formula & symmetry & system & measured & functional & remark & result \\
\hline
Cd4 Pb2 Se3 Te3 & Cm & 4.5 GPa & - & r²SCAN & - & calculated minimum direct band gap 1.212 eV \\
CrNi6Sn & P4/mmm & - & - & r²SCAN & doubtful: it includes the strain energy of another functional's geometry & enthalpy of formation -0.03 eV per atom \\
intermetallic TiNbZn4 & F-43m & -4.5% biaxial strain parallel to (001), zero out-of-plane strain & - & r²SCAN & - & average nearest-neighbor distance ⟨d_NN⟩ 2.522 angstrom; shortest center-to-vertex distance in the Nb coordination polyhedron 2.814 angstrom; first-shell Nb bond distance (max.) 2.970 angstrom \\
strontium lead oxide (Sr3Pb5O8) & I4mm & - & - & DD-r2SCANH & - & strong-absorption onset (α = 10 μm⁻¹) 3.515 eV; R(589 nm) 17.08 %; index of refraction at 589 nm 2.409; imaginary part of the refractive index at 589 nm 0.000; index of refraction at 193 nm 2.134; imaginary part of the refractive index at 193 nm 1.454 \\
Hf2 In4 O12 Si1 & P1 & - & - & PBEsol & - & atomic volume 11.7 Å^3/atom \\
yttrium iron oxide (Y2FeO4) & I4/mmm & - & - & PBEsol & - & calculated E_gap 0.00 eV \\
C18H12 & C2/c & - & formation enthalpy 145 kJ/mol, or 0.0502 eV/atom (298.15 K, combustion calorimetry) & PET-MAD-S 1.6+D3(BJ) (machine-learned potential) & - & enthalpy of formation -0.02 eV per atom \\
Au2Ga2Se3S & Fmm2 & - & - & HSE06 & - & calculated minimum direct band gap 1.736 eV \\
cobalt ruthenium silicide (Co2RuSi2) & R3m & fixed Co2NiSi2 cell & - & HSE06 & - & electronic DOS in a window of about ±0.2 eV centered on the Fermi energy 0.231 states/eV per atom; spin polarization ratio near the Fermi energy -16.69 %; maximum local spin moment 1.289 μB \\
C3 Hf3 N2 Nb2 & I4/mmm & - & - & PBEsol & - & unit-cell parameter a 3.180 angstrom; lattice parameter c 22.63 angstrom; mass density 11.40 g cm⁻³; average nearest-neighbor distance ⟨d_NN⟩ 2.220 angstrom \\
lead tungsten oxide (Pb3WO6) & Fm-3m & 1.5 GPa & - & HSE03 & - & calculated E_gap 0.81 eV \\
titanium digermanide & Pnma & - & - & PBEsol & doubtful: the cells may differ in a second way, such as a distortion that only some of them made, so their differences needn't come from the stated change & R(589 nm) 54.91 %; index of refraction at 589 nm 4.132; imaginary part of the refractive index at 589 nm 3.212; index of refraction at 193 nm 1.147; imaginary part of the refractive index at 193 nm 3.078 \\
magnesium silver manganese oxide (MgAg2MnO4) & P2/m & biaxial ε_∥ = -2.25%, (001) plane & - & mBJ & - & net magnetic moment μ 0.38 μB per atom \\
ordered Sb2Se0.5Te2.5 & Imm2 & 4.5 GPa & - & LDA & - & electronic DOS in a window of about ±0.2 eV centered on the Fermi energy 0.610 states/eV per atom \\
As1 O3 Sc1 & R3m & - & - & r2SCAN+D3(BJ) & - & low-frequency dielectric constant 9.2 \\
ordered Hf0.75Zr0.25O2 & Amm2 & biaxial ε_∥ = +2%, (001) plane & - & PBEsol & - & atomic volume 11.3 Å^3/atom \\
intermetallic Pd2CuGa & P4/mmm & - & - & r²SCAN & - & electronic DOS in a window of about ±0.2 eV centered on the Fermi energy 0.184 states/eV per atom; Fermi velocity averaged over the Fermi surface 6.417 10⁵ m/s \\
intermetallic Nb4Ru2Mo3 & P-3m1 & - & - & PET-OMat-S (machine-learned potential) & - & G_VRH 88.10 GPa; E_Hill 233.8 GPa; elastic stiffness constant C11 338.9 GPa; elastic stiffness constant C12 162.8 GPa; elastic stiffness constant C13 177.9 GPa; elastic stiffness constant C33 312.1 GPa \\
intermetallic RhAgRu6 & P2/m & - & - & MACE-MPA-0 (machine-learned potential) & - & atomic volume 14.3 Å^3/atom \\
Na2CdPbO4 & P2/m & - & - & BEEF-vdW & - & calculated E_gap 0.56 eV \\
As3 In4 N1 & P3m1 & fixed In4NP3 cell & - & HSE06 & - & electronic DOS in a window of about ±0.2 eV centered on the Fermi energy 0.043 states/eV per atom \\
Al1 As3 B2 & P6_3mc & - & - & MACE-MPA-0 (machine-learned potential) & - & atomic volume 16.8 Å^3/atom \\
1T-NbSe2 & P-3m1 & +1.5% shear strain between [0001] and [11-20] & - & r2SCAN+D3(BJ) & - & average nearest-neighbor distance ⟨d_NN⟩ 2.596 angstrom; shortest center-to-vertex distance in the Nb coordination polyhedron 2.596 angstrom; first-shell Nb bond distance (max.) 2.599 angstrom \\
yttrium palladium telluride (YPd5Te) & P4/mmm & - & - & MACE-MPA-0 (machine-learned potential) & - & enthalpy of formation -0.64 eV per atom \\
ordered Sn0.25Si0.75 & P-4m2 & - & - & r²SCAN & - & atomic volume 23.4 Å^3/atom \\
plutonium(III) oxysulfide & P-3m1 & +2.4% strain along [0001], no Poisson relaxation & - & HSE12s & - & calculated E_gap 1.45 eV \\
Ag1 Cl2 F4 Fr1 Sn1 & C2 & biaxial ε_∥ = -0.8%, (001) plane & - & r2SCAN+rVV10 & - & calculated E_gap 2.95 eV \\
intermetallic TaCuAgAl & F-43m & - & - & PBEsol & - & atomic volume 15.2 Å^3/atom \\
intermetallic Co3Ga & Pm-3m & +2% biaxial strain parallel to (001), zero out-of-plane strain & - & PBEsol & - & orbital magnetic moment of the most magnetic element 0.091 μB; strain energy 11.20 meV atom⁻¹; mean in-plane stress (negative in compression) 7.886 GPa \\
Gd2S3-type scandium sesquioxide & Pnma & - & Sc2O3 (Ia-3): volume 11.96 Å³/atom (diffraction) & rigid-ion Morse (force field) & - & atomic volume 11.2 Å^3/atom \\
27H-carborundum & P3m1 & - & SiC (R3m): volume 10.35 Å³/atom (diffraction) & r2SCAN+D3(BJ)-ATM & - & atomic volume 10.3 Å^3/atom \\
CoTiCl6 & R-3 & - & - & r²SCAN & - & net magnetic moment μ 0.38 μB per atom \\